First-principles data

* Na2La2Si3O10 [I4/mmm]: GGA-PBE conduction-band effective mass 0.43 mₑ
* trigonal YInO<sub>3</sub> [P3m1, trigonal]: WC calculated direct gap E<sub>g</sub>,dir 1.970 eV
* orthorhombic VTi<sub>3</sub>Si<sub>8</sub> [C222, orthorhombic], ε<sub>biax</sub> = -1% in the (001) plane: GGA-PBEsol a 8.029 Å, cell parameter along the b axis 8.361 Å, lattice parameter c 4.726 Å, ρ<sub>calc</sub> 4.388 g/cc, mean nearest-neighbour (NN) spacing 2.478 Å, shortest Ti nearest-neighbour distance 2.492 Å
* HgZnS2 [R-3m]: SevenNet-0 (machine-learned potential) minimum optical phonon frequency ω<sub>min</sub> at the Γ point (imaginary modes negative) -90.08 cm-1
* tetragonal BiMgLaSb [P4/nmm, tetragonal]: MACE-MPA-0 (machine-learned potential) (remark: without LO-TO splitting) top zone-centre optical mode 217 cm-1
* NaLi2Bi3S6 [C2/m], +3% biaxial strain in the (010) plane: GGA-PBE conduction-band effective mass 0.26 mₑ
* monoclinic ordered Sn<sub>0.5</sub>Ge<sub>0.25</sub>Si<sub>0.25</sub>O<sub>2</sub> [P2/m, monoclinic]: rigid-ion Morse (force field) cell volume per atom 10.4 Å3/atom
* Si3H [P-3m1], +1% biaxial strain in the (0001) plane: PBEsol0 calculated direct gap E<sub>g</sub>,dir 2.661 eV
* AgCu7O4 [R-3m]: WC elastic tensor component C<sub>11</sub> 175.7 GPa, elastic tensor component C<sub>12</sub> 171.6 GPa, elastic tensor component C<sub>13</sub> 109.6 GPa, elastic tensor component C<sub>33</sub> 108.6 GPa, elastic tensor component C<sub>44</sub> 3.82 GPa
* triclinic NiLa<sub>5</sub>Sb<sub>3</sub>O<sub>16</sub> [P-1, triclinic]: PBE+U a 5.656 Å, cell parameter along the b axis 5.671 Å, lattice parameter c 10.92 Å
* cubic Laves phase Ni<sub>2</sub>La, ε<sub>biax</sub> = +1.5% in the (111) plane: MACE-MPA-0 (machine-learned potential) minimum optical phonon frequency ω<sub>min</sub> at the Γ point (imaginary modes negative) 87.29 cm-1
* orthorhombic HfO<sub>2</sub> [Pca2<sub>1</sub>, orthorhombic]: SevenNet-0 (machine-learned potential) formation energy from the elements -3.57 eV/atom; vs experimental value: HfO2 (monoclinic, P21/c): formation enthalpy -1144.7 kJ/mol (298 K)
* tetragonal ordered Sr<sub>0.5</sub>Ca<sub>0.5</sub>TiO<sub>3</sub> [I-42m, tetragonal], ε<sub>biax</sub> = -2.4% in the (001) plane: MACE-MPA-0 (machine-learned potential) strain energy E<sub>s</sub> 13.07 meV atom⁻¹, average in-plane normal stress (+ tensile, − compressive) -7.537 GPa
* orthorhombic SiO<sub>2</sub> [Ima2, orthorhombic]: GGA-PBEsol cell volume per atom 18.2 Å3/atom; vs experimental value: SiO2 (P3121): volume 12.58 Å³/atom (diffraction)
* rhombohedral ordered ZnSe<sub>0.5</sub>Te<sub>0.5</sub> [R3m, rhombohedral]: PBE0 calculated E<sub>g</sub> 1.94 eV; vs experimental value: ZnSe0.5Te0.5 (alloy, F-43m): band gap 2.12 eV
* cubic Al<sub>2</sub>FeTa<sub>3</sub>C [Fd-3m, cubic]: GGA-PBE a 11.59 Å
* O1-NiO<sub>2</sub> [P-3m1, trigonal], +1.5% biaxial strain parallel to (0001), zero out-of-plane strain: GW (G0W0 from PBE) calculated E<sub>g</sub> 1.43 eV
* orthorhombic MoSi<sub>2</sub>C<sub>3</sub> [Imm2, orthorhombic], uniaxial strain ε = -2.25% along [100]: LDA N(E) within ~0.2 eV of E<sub>F</sub> 0.387 states/eV per atom
* cubic InPd [Pm-3m, cubic], at 5 GPa: GGA-PBEsol cell volume per atom 16.6 Å3/atom
* rock-salt MgS [Fm-3m], at 5 GPa: PET-OMAD-S (machine-learned potential) (remark: without LO-TO splitting) top zone-centre optical mode 297 cm-1; vs experimental value: MgS (Fm-3m) at ambient pressure: highest zone-centre phonon 240 cm⁻¹ (infrared spectroscopy)
* rhombohedral AgNi [R-3m, rhombohedral], uniaxial strain ε = +1% along [0001]: MS2 mean Fermi velocity ⟨v<sub>F</sub>⟩ 3.223 10⁵ m/s
* orthorhombic Ni<sub>2</sub>Pt<sub>3</sub>Fe [Pmmm, orthorhombic]: GGA-PBEsol calculated E<sub>g</sub> 0.00 eV
* Mn2AgO4 [Fd-3m]: PBE+U a 8.800 Å; vs experimental value: a = 8.65 Å
* tetragonal TiCuRbN<sub>2</sub> [P-4m2, tetragonal]: PET-OMAD-S (machine-learned potential) minimum optical phonon frequency ω<sub>min</sub> at the Γ point (imaginary modes negative) 63.84 cm-1